With GFN1-xTB (tight binding), we obtain for Bi3InTe3 in R3m (+3% biaxial strain in the (0001) plane) a volume of 31.0 Å3/atom.

With PET-MAD-S 1.6 (machine-learned potential), we obtain for CdHgSTe in P3m1 a volume of 30.3 Å3/atom.

With PBEsol, we obtain for AlCHfNb in P-3m1 a volume of 15.3 Å3/atom.

Calculations on Al6Ni in R-3m (-2.4% biaxial strain in the (0001) plane) with SevenNet-l3i5 (machine-learned potential) yield a volume of 14.9 Å3/atom.

Calculations on Cs2KAsI6 in Fm-3m with PBEsol yield a volume of 45.5 Å3/atom.

Calculations on MoSSe in P-6m2 with GFN1-xTB (tight binding) (remark: doubtful: it relaxed to a cell whose proportions differ from the given one's by over 8%) yield a volume of 19.0 Å3/atom.

With PBE+SOC, we obtain for cubic Br3CsPb a volume of 43.3 Å3/atom. In the lab, Br3CsPb (Pm-3m) shows a volume of 40.45 Å³/atom (diffraction).

With RPBE, we obtain for LuO4Ta in P-4m2 a volume of 11.6 Å3/atom. Experimentally, LuO4Ta (P2/c) has a volume of 11.92 Å³/atom (diffraction).

With PET-OMAD-S (machine-learned potential), we obtain for Al3N8Nb3 in P-6 (at 15 GPa) a volume of 12.6 Å3/atom.

With PBEsol, we obtain for rock salt CHf in Fm-3m a volume of 12.3 Å3/atom.

Calculations on Cl2MoP2Re in Cm (-3% biaxial strain in the (100) plane) with PBE+D3(BJ) yield a volume of 16.8 Å3/atom.

Calculations on Mg2Ni2Sn in P4/mbm with SevenNet-0 (machine-learned potential) yield a volume of 16.6 Å3/atom.

Calculations on ordered Ga0.6Al0.4P in Cm with LDA yield a volume of 19.9 Å3/atom.

Calculations on Ge3NbSi3W2 in I4mm (+2% biaxial strain in the (100) plane) with r2SCAN yield a volume of 15.0 Å3/atom.

With GFN1-xTB (tight binding), we obtain for ordered W0.875Mo0.125 in P-4m2 (+1.6% uniaxial strain along [001]) a volume of 18.0 Å3/atom.

Calculations on ordered Sc0.5In0.5N in R-3m (+2.4% biaxial strain in the (0001) plane) with PET-OMAD-S (machine-learned potential) yield a volume of 12.3 Å3/atom.

With MACE-MPA-0 (machine-learned potential), we obtain for F4Li2Mn in Cmmm (+2% biaxial strain in the (001) plane) a volume of 12.5 Å3/atom.

Calculations on CdNbO7VZn in P1 (-3% biaxial strain in the (001) plane) with PBE yield a volume of 14.1 Å3/atom.

Calculations on rock salt GdS (+1.5% biaxial strain in the (11-20) plane) with SevenNet-0 (machine-learned potential) yield a volume of 22.3 Å3/atom.

With SevenNet-l3i5 (machine-learned potential), we obtain for α′-CoFe a volume of 11.5 Å3/atom. When it is measured, the volume is 11.66 Å³/atom (diffraction).

Calculations on hexagonal AlO3Y in P63/mmc (-1.6% uniaxial strain along [1-100]) with MACE-MPA-0+D3(BJ) (machine-learned potential) yield a volume of 11.8 Å3/atom. Measurements on unstrained AlO3Y (P63/mmc) find a volume of 12.34 Å³/atom (diffraction).

With PBEsol, we obtain for ordered Cd0.5Zn0.5Te in P3m1 a volume of 31.1 Å3/atom.

Calculations on Ni2Si in P-62m with PET-OMat-S (machine-learned potential) yield a volume of 11.0 Å3/atom. Measurements on Ni2Si (P63/mmc) find a volume of 10.22 Å³/atom (diffraction).

Calculations on ordered Cd0.25Zn0.75O in Pm (+3% biaxial strain in the (001) plane) with PET-MAD-S 1.6 (machine-learned potential) yield a volume of 13.1 Å3/atom.

With WC, we obtain for Al2As2GaP in P3m1 (+2% biaxial strain in the (0001) plane) a volume of 22.8 Å3/atom.

Calculations on ZrOTe in P-4m2 with PBE yield a volume of 25.1 Å3/atom.

Calculations on BaCaO6Ti2 in Fm-3m with PBE yield a volume of 12.4 Å3/atom.

Calculations on Au in Fm-3m with EAM (force field) yield a volume of 17.0 Å3/atom. Experimentally, it has a volume of 16.96 Å³/atom (diffraction).

Calculations on TiAl in P-6m2 (+3% biaxial strain in the (0001) plane) with MEAM (force field) yield a volume of 17.4 Å3/atom.

Calculations on Cd3O8Sn5 in Cm (+2.4% biaxial strain in the (001) plane) with rVV10 yield a volume of 18.4 Å3/atom.

With r2SCAN, we obtain for rutile-type F2Ni a volume of 11.0 Å3/atom. Experimentally, F2Ni (P42/mnm) has a volume of 11.11 Å³/atom (diffraction).

With PBEsol, we obtain for As3Ga2In in P3m1 (at 1.5 GPa) a volume of 24.0 Å3/atom.